First-principles data

| Formula | Space group | System | Method | Remark | Result | experimental value |
|---|---|---|---|---|---|---|
| TaRh₃ | I4/mmm | - | MACE-MPA-0 (machine-learned potential) | - | bulk elastic modulus 266 GPa | - |
| Mo2WCo5Ni4 | Pmm2 | - | SevenNet-l3i5 (machine-learned potential) | - | ΔH_f -0.1 eV per atom | - |
| Ni₃In | P6₃/mmc | - | AM05 | - | density of states within about 0.2 eV of the Fermi energy 1.144 states/eV per atom; spin polarization ratio near the Fermi energy -38.78 %; maximum local spin moment 0.178 μB | - |
| Ge3NbO8 | Cmmm | - | HSE06 hybrid DFT | doubtful: it includes the strain energy of another functional's geometry | ΔH_f -1.3 eV per atom | - |
| VSiC₂ | R3m | - | PBEsol+DMFT | - | largest persistent d-electron local moment in the paramagnet 0.206 μB; max. d-shell μ_inst 1.698 μB; quasiparticle mass enhancement 1.198 | - |
| Fe3PtPdNi7 | Fmmm | Fmmm order with 100% unlike pairs | PET-OMat-S (machine-learned potential) | - | v_t (polycrystal) 2.966 km s⁻¹; θ_D from the mean sound velocity 429.7 K | - |
| Nb3GaN | Cmcm | +1.6% biaxial strain in the (001) plane, other dimensions held | r2SCAN meta-GGA | - | density of states within about 0.2 eV of the Fermi energy 0.476 states/eV per atom; elastic strain energy 10.76 meV per atom; average in-plane stress (tensile positive) 7.147 GPa | - |
| C₄H₃N₃ | Pc | - | r²SCAN+D3(BJ) | - | lattice parameter a 5.637 Å; unit-cell parameter c 10.16 Å; density 1.490 g/cm³; avg. NN distance r_NN 1.138 Å; β angle of the conventional unit cell 97.41 deg; shortest C–X distance (X in the first shell) 1.077 Å | a = 5.723, b = 3.696, c = 10.244 Å (158 K, on the paper's own axes) |